Compound  Space group  System  Method  Remark  Result  expt.
Zr2W3Re  P4332  -  r2SCAN  -  formation energy from the elements -0.23 eV atom⁻¹  -
triclinic Hf2Ta4Rh5Ir2Sb7  P1, triclinic  -  r2SCAN  -  E_hull (compound itself excluded from the hull) 17 meV atom⁻¹; energy of cohesion 5.88 eV atom⁻¹  -
trigonal Sr4Ta2S9  P321, trigonal  -  r2SCAN  -  calculated bandgap 1.59 eV  -
Li2Sc2Zr5N8  P-3m1  (0001) surface  r2SCAN  -  surface formation energy 0.54 J m-2  -
Sr7H12Br2  P-6  -  r2SCAN  -  bulk modulus 39 GPa  -
trigonal Ca3TaSi2B3O14  P321, trigonal  -  r2SCAN  -  formation energy from the elements -3.02 eV atom⁻¹  -
orthorhombic TlAgCdTe2  Pnma, orthorhombic  -  r2SCAN+rVV10  -  formation energy from the elements -0.32 eV atom⁻¹  -
(02-21)-oriented rhombohedral LaAl(CN2)3 surface  R3c, rhombohedral  -  r2SCAN  -  surface formation energy 0.56 J m-2  -
trigonal Ir5HgPb2Sn4  P-3m1, trigonal  -  r2SCAN  -  magnetization M 0.00 μB per atom  -
trigonal Hf10Ga3PbSnC6  P3m1, trigonal  -  PBEsol  -  G 100 GPa; Young's modulus of elasticity 242 GPa  -
rhombohedral thorium(IV) nitride  R-3m, rhombohedral  -  r2SCAN, for its lowest face  -  E_surf 0.99 J m-2; surface ionization energy 3.50 eV  -
tetragonal PaPdGa4Sn  P4/mmm, tetragonal  -  r2SCAN  -  cell volume per atom 19.5 A^3/atom  -
KSc2HfTaN5  P63/mmc  -  r2SCAN+rVV10  -  formation energy from the elements -1.78 eV atom⁻¹  -
K3Cu2Au12  Cmmm  -  r2SCAN  -  magnetization M 0.00 μB per atom  -
monoclinic GeSeS  P21/c, monoclinic  -  r2SCAN+rVV10  -  bulk modulus 14 GPa  -
(221)-oriented orthorhombic Co3Si surface  Cmcm, orthorhombic  -  RPBE  -  RPBE ΔE_ads(*O) -0.19 eV; RPBE ΔE_ads(*N) -0.27 eV; nitrogen adsorption energy minus oxygen adsorption energy calculated with the RPBE functional -0.09 eV  -
MgCdSiS4  I-4  -  r2SCAN+rVV10  -  formation energy from the elements -1.01 eV atom⁻¹  -
Ba2ScWO6  Fm-3m  neutral O vacancy  r2SCAN  -  vacancy-induced change in total magnetic moment 1.66 Bohr magnetons  -
(01-15)-oriented rhombohedral V4Mn2CoSi surface  R-3m, rhombohedral  -  r2SCAN  -  E_vac − EF 4.10 eV  -
(310)-oriented cubic NaCu3Ga2Nb2O12 surface  Pn-3, cubic  -  r2SCAN  may be polar  surface formation energy 1.19 J m-2  -
triclinic Bi2TiO5  P1, triclinic  -  r2SCAN  -  calculated density 7.32 g/cm^3; E_hull (compound itself excluded from the hull) 26 meV atom⁻¹; energy of cohesion 4.97 eV atom⁻¹  -
TaC  I4/m  no spin  r2SCAN  -  cell volume per atom 14.1 A^3/atom  TaC (Fm-3m): volume = 11.04 Å³/atom (diffraction)
triclinic Sr2La3In2TaO12  P-1, triclinic  -  r2SCAN  -  formation energy from the elements -3.07 eV atom⁻¹  -
(11-22)-oriented trigonal MoAlSi surface  P3212, trigonal  -  r2SCAN  -  E_vac − EF 4.54 eV  -